| compound | symmetry | expt. | functional | E_f [eV atom⁻¹] |
|---|---|---|---|---|
| A15 V3Sb | No. 223 | - | DFT-LDA | -0.26 |
| Ba1 Cs1 Pd1 S7 | No. 8 | - | r2SCAN+rVV10 | -0.84 |
| Se4 Sn1 Tl2 Zn1 | No. 132 | - | r2SCAN+rVV10 | -0.53 |
| In1 La3 Os1 | No. 221 | - | r²SCAN | -0.30 |
| C2 Hf1 Y1 | No. 166 | - | GGA-PBE | -0.45 |
| Ag3 S3 Sb1 | No. 146 | Ag3 S3 Sb1 (R3c): formation enthalpy = -141 kJ/mol (at 298 K, by electromotive force measurements) | r2SCAN+rVV10 | -0.01 |
| Cu1 In1 K4 Te4 | No. 23 | - | r2SCAN+rVV10 | -0.92 |
| CsSnBr3 | R3c | - | r²SCAN | -1.36 |
| Al1 Ni3 O8 Tl1 | No. 166 | - | r²SCAN | -1.38 |
| Br2 Fr2 O1 Rb2 | No. 55 | - | r2SCAN+rVV10 | -1.62 |
| Pr6Fe13In | I4/mcm | - | r²SCAN | -0.04 |
| Au1 Ge1 Mn1 | No. 216 | - | r²SCAN | -0.15 |
| Co1 O6 Pa2 | No. 12 | - | r2SCAN+U | -3.35 |
| defect chalcopyrite CdGa2Se4 | - | - | r²SCAN | -0.75 |
| CaIr2B2 | Fddd | - | r²SCAN | -0.78 |
| K1 Nb3 O6 | No. 71 | - | r²SCAN | -2.67 |
| Ag2CdFe2S5 | Cc | - | r²SCAN | -0.49 |
| As1 O4 Sb1 | No. 14 | - | r²SCAN | -1.30 |
| CsTaTeO6 | Imma | - | GGA-PBE | -1.95 |
| Br6 Cd1 Sr2 | No. 166 | - | r²SCAN | -1.91 |
| KNiSb | Pnma | - | r²SCAN | -0.30 |
| Cu1 Eu2 Li1 Sb2 | No. 164 | - | r²SCAN | -0.95 |
| Ba1 Be1 Si2 Te6 | No. 1 | - | r2SCAN+rVV10 | -0.56 |
| ZrCoAs | Pnma | - | DFT-LDA | -1.01 |
| MgCl2 | Fm-3m | MgCl2 (hexagonal, R-3m): formation enthalpy = -2.216 eV/atom (298 K) | GGA-PBE | -1.57 |
| Cu1 Ge1 La3 S7 | No. 173 | - | r2SCANh | -1.86 |
| F1 La1 O1 | No. 131 | F1 La1 O1 (R-3m): formation enthalpy = -1211 kJ/mol, or -4.184 eV/atom (powder, 298 K, oxide melt drop solution calorimetry) | r²SCAN | -4.10 |
| Br6 Cs2 Li1 Sb1 | No. 225 | - | r2SCAN+rVV10 | -1.49 |
| Ge2 La1 Pt2 | No. 139 | - | r²SCAN | -0.97 |
| CaMnO2Cl | C2/m | - | r2SCAN+U | -2.53 |
| Sn1 V3 | No. 223 | formation enthalpy = -66.9 kJ/mol (cubic, 298 K) | r²SCAN | -0.15 |
| B2 Ba1 F4 O2 | No. 14 | - | r²SCAN | -3.27 |